First-principles data

Task: estimate the r2SCAN+U result for BaCs2O7Pu2 (I4/mmm, no. 139).
Answer: calculated smallest valence-to-conduction band separation at the same k-point 1.61 eV and bandgap calculated with spin–orbit coupling (SOC) 1.53 eV

Q: What does hybrid DFT (HSE06) give for Y2Mo4O15 (P21/c)?
A: The calculated smallest valence-to-conduction band separation at the same k-point is 4.86 eV and the bandgap calculated with spin–orbit coupling (SOC) is 4.80 eV.
In the lab, it shows an optical gap of 3.5 eV (roughly, from a Tauc plot for an indirect gap, at an unstated temperature, by diffuse reflectance, on a powder).

Task: estimate the hybrid DFT (HSE06) result for CuHfInS2Se (Cmcm, no. 63).
Answer: calculated smallest valence-to-conduction band separation at the same k-point 1.45 eV, bandgap calculated with spin–orbit coupling (SOC) 1.24 eV and calculated direct gap E_g,dir with spin-orbit coupling included 1.42 eV

Task: estimate the hybrid DFT (HSE06) result for Br6GaPa (C2/m, no. 12).
Answer: calculated smallest valence-to-conduction band separation at the same k-point 2.41 eV, bandgap calculated with spin–orbit coupling (SOC) 2.17 eV and calculated direct gap E_g,dir with spin-orbit coupling included 2.22 eV

Task: estimate the hybrid DFT (HSE06) result for hexagonal perovskite rubidium magnesium hydride (P6_3/mmc, no. 194).
Answer: calculated smallest valence-to-conduction band separation at the same k-point 3.97 eV and bandgap calculated with spin–orbit coupling (SOC) 3.64 eV

Q: What does hybrid DFT (HSE06) give for CoKLiO3 (Cmcm, no. 63)?
A: The calculated smallest valence-to-conduction band separation at the same k-point is 1.93 eV.

Q: What does r2SCAN+rVV10 give for FrHgPuSe3 (Cmcm, no. 63)?
A: The calculated smallest valence-to-conduction band separation at the same k-point is 0.76 eV and the bandgap calculated with spin–orbit coupling (SOC) is 0.61 eV.

Q: What does hybrid DFT (HSE06) give for C6H4BrHgNO2 (C2/c, no. 15)?
A: The calculated smallest valence-to-conduction band separation at the same k-point is 4.08 eV, the bandgap calculated with spin–orbit coupling (SOC) is 4.03 eV and the calculated direct gap E_g,dir with spin-orbit coupling included is 4.03 eV.